Computed values

NbMo2ReS8 (space group Pm) was studied in PET-MAD-S 1.6+D3(BJ) (machine-learned potential), where its enthalpy of formation equals -1.03 eV/atom. orthorhombic HfNb3O8 (space group Pmmm, no. 47) was studied in PBE (remark: doubtful: it includes the strain energy of another functional's geometry), where its enthalpy of formation equals -2.71 eV/atom. Within PET-OMat-S (machine-learned potential), monoclinic ordered Zn0.8Cd0.2S0.6Se0.4 (space group Cm, no. 8) is found to have an enthalpy of formation of -0.73 eV/atom. Within AM05, cubic Na3Bi (space group Fm-3m, no. 225) (remark: doubtful: it includes the strain energy of another functional's geometry) is found to have an enthalpy of formation of -0.34 eV/atom. In the lab, Na3Bi (hexagonal, P63/mmc) shows a formation enthalpy of -45.5 kcal/mol (298 K). Within PET-MAD-S 1.6 (machine-learned potential), trigonal B3PAsSb (space group P3m1, no. 156) is found to have an enthalpy of formation of 0.01 eV/atom. Within LDA, defect chalcopyrite CdGa2Se4 (space group I-4) is found to have an enthalpy of formation of -0.59 eV/atom. Within PBEsol, tetragonal ordered W0.75Mo0.25O3 (space group P4mm, no. 99) is found to have an enthalpy of formation of -2.13 eV/atom. CeB2C2 (space group P4/mbm) was studied in PBE, where its enthalpy of formation equals -0.48 eV/atom. Within PET-OMat-S (machine-learned potential), triclinic PtAu3Ag (space group P1, no. 1) is found to have an enthalpy of formation of -0.02 eV/atom. An isolated sheet of monoclinic ordered MoSSe0.5Te0.5 (space group Pm, no. 6) (1 layer) was studied in PBE+D3(BJ), where its enthalpy of formation equals -0.60 eV/atom. Within r2SCAN, Ti2WSi6 (space group C222) is found to have an enthalpy of formation of -0.46 eV/atom. Within LDA, tetragonal ordered PbHf0.5Ti0.5O3 (space group I4/m, no. 87) (remark: doubtful: it includes the strain energy of another functional's geometry) is found to have an enthalpy of formation of -2.69 eV/atom. cubic Cs2SnI6 (space group Fm-3m, no. 225) was studied in PET-OMAD-S (machine-learned potential), where its enthalpy of formation equals -1.08 eV/atom. Within r2SCAN, zinc blende AlP (space group F-43m, no. 216) is found to have an enthalpy of formation of -0.76 eV/atom. Measurements on AlP (F-43m) find a formation enthalpy of -39.3 kcal/mol (298 K). MgCd4STe4 (space group Cm) was studied in r2SCAN, where its enthalpy of formation equals -0.70 eV/atom. tetragonal ordered Hf0.4Zr0.2Ti0.4N (space group I4/mmm, no. 139) was studied in PBE, where its enthalpy of formation equals -1.72 eV/atom. Within PBE, tetragonal RhO2 (space group P42/mnm, no. 136) (remark: doubtful) is found to have an enthalpy of formation of -0.84 eV/atom. In experiments on it, the formation enthalpy is -245 kJ/mol (extrapolated from measurements at 850 to 1,050 K, at 298 K, from a solid-state electrochemical cell's emf). Within WC, TiGa3O6 (space group R3) (remark: doubtful: it includes the strain energy of another functional's geometry) is found to have an enthalpy of formation of -2.11 eV/atom. Within PBE, TaNbO5 (space group P2/m) is found to have an enthalpy of formation of -2.73 eV/atom. langasite-type Ba3Zn3P2TeO14 was studied in PBE, where its enthalpy of formation equals -2.21 eV/atom. Al3In (space group I4/mmm) was studied in PBE, where its enthalpy of formation equals 0.15 eV/atom. K2NaAlH6 (space group Fm-3m) was studied in r2SCAN, where its enthalpy of formation equals -0.34 eV/atom. Within TPSS, monoclinic TiMo2IrO8 (space group P2/m, no. 10) (remark: doubtful: it includes the strain energy of another functional's geometry) is found to have an enthalpy of formation of -1.85 eV/atom. Within MACE-MPA-0 (machine-learned potential), TiVSi4 (space group F222) is found to have an enthalpy of formation of -0.50 eV/atom.